NaRhSe₂ [R3̄m]
functional: HISS
wavenumber of the lowest-lying optical phonon at the Brillouin zone centre (negative if imaginary): 112.0 1/cm

In2Al2P3Sb [Pmm2]
functional: PET-OMat-S+D3(BJ) (machine-learned potential)
wavenumber of the lowest-lying optical phonon at the Brillouin zone centre (negative if imaginary): 43.61 1/cm
directionally averaged lattice thermal conductivity κ_L at 300 K: 11.62 W/mK
directionally averaged lattice thermal conductivity at 300 K without isotope scattering: 11.67 W/mK

LiNbO3-type MgTiO3 [R3c], +2% biaxial strain in the (10-10) plane
functional: PBEsol
wavenumber of the lowest-lying optical phonon at the Brillouin zone centre (negative if imaginary): 229.5 1/cm
average high-frequency dielectric constant: 5.061
n_avg (long-wavelength limit, mean over directions): 2.250
measured: unstrained MgTiO3 (geikielite (hexagonal), R-3): refractive index 2.19 (mean index)

cubic CdS [F4̄3m], +2% strain applied along the [001] axis
functional: PBEsol
wavenumber of the lowest-lying optical phonon at the Brillouin zone centre (negative if imaginary): 229.2 1/cm
directionally averaged lattice thermal conductivity κ_L at 300 K: 15.78 W/mK
basal-plane (⊥ c) lattice thermal conductivity at T = 300 K: 15.56 W/mK
lattice thermal conductivity κ_L along c at 300 K: 16.23 W/mK
directionally averaged lattice thermal conductivity at 300 K without isotope scattering: 16.62 W/mK
measured: unstrained CdS (P63mc): thermal conductivity 20 W/(m K) (283 K, handbook value), thermal conductivity 20 W/(m K) (along c, 300 K); unstrained CdS (greenockite, P63mc): thermal conductivity 14 W/(m K) (in the basal plane)

LaPdP [P63/mmc]
functional: WC
wavenumber of the lowest-lying optical phonon at the Brillouin zone centre (negative if imaginary): 57.01 1/cm

LuTaSe₄ [P2/c], -2% strain applied along the [010] axis
functional: PET-OMat-S (machine-learned potential)
wavenumber of the lowest-lying optical phonon at the Brillouin zone centre (negative if imaginary): 44.02 1/cm

Sr₂Cr₃As₂O₂ [I4̄m2], at 4 gigapascals
functional: PBEsol
wavenumber of the lowest-lying optical phonon at the Brillouin zone centre (negative if imaginary): 33.81 1/cm

LaYO₄ [P1], +1.5% (010) biaxial strain
functional: r²SCAN
wavenumber of the lowest-lying optical phonon at the Brillouin zone centre (negative if imaginary): 116.8 1/cm
average high-frequency dielectric constant: 3.964
n_avg (long-wavelength limit, mean over directions): 1.991

Ag₂AuTlTiO₄ [P4̄2m]
functional: PBEsol
wavenumber of the lowest-lying optical phonon at the Brillouin zone centre (negative if imaginary): -102.1 1/cm

SnPbSi2O8 [C2/m]
functional: PET-OMAD-S (machine-learned potential)
wavenumber of the lowest-lying optical phonon at the Brillouin zone centre (negative if imaginary): 92.09 1/cm

gamma-Si₃N₄ [Fd3̄m], +2.4% strain applied along the [001] axis
functional: r²SCAN
wavenumber of the lowest-lying optical phonon at the Brillouin zone centre (negative if imaginary): 303.7 1/cm
directionally averaged lattice thermal conductivity κ_L at 300 K: 100.4 W/mK
basal-plane (⊥ c) lattice thermal conductivity at T = 300 K: 103.3 W/mK
lattice thermal conductivity κ_L along c at 300 K: 94.55 W/mK
directionally averaged lattice thermal conductivity at 300 K without isotope scattering: 102.9 W/mK
measured: unstrained Si3N4 (P63/m): thermal conductivity 69 W/(m K) (in the basal plane, 300 K); unstrained Si3N4 (β, P63/m): thermal conductivity 0.3 W/(cm K) (ceramic, 298 K, hot-pressed), thermal conductivity 180 W/(m K) (along c, individual grain in sintered ceramic, thermoreflectance microscopy)

Hf₂Ge [I4/mcm], -3% (001) biaxial strain
functional: r²SCAN
wavenumber of the lowest-lying optical phonon at the Brillouin zone centre (negative if imaginary): 95.74 1/cm

BaCa₂Bi₂ [P3̄m1]
functional: HSE06
wavenumber of the lowest-lying optical phonon at the Brillouin zone centre (negative if imaginary): 55.56 1/cm

MgPb2I6 [C2/m], -1.5% uniaxial strain along [010]
functional: r2SCAN+D3(BJ)
wavenumber of the lowest-lying optical phonon at the Brillouin zone centre (negative if imaginary): 15.45 1/cm

ScNb₂Mg [P4/mmm]
functional: r²SCAN
wavenumber of the lowest-lying optical phonon at the Brillouin zone centre (negative if imaginary): 145.8 1/cm

RbYIn2I6 [R3]
functional: r²SCAN
wavenumber of the lowest-lying optical phonon at the Brillouin zone centre (negative if imaginary): 25.54 1/cm
average high-frequency dielectric constant: 4.066
n_avg (long-wavelength limit, mean over directions): 2.016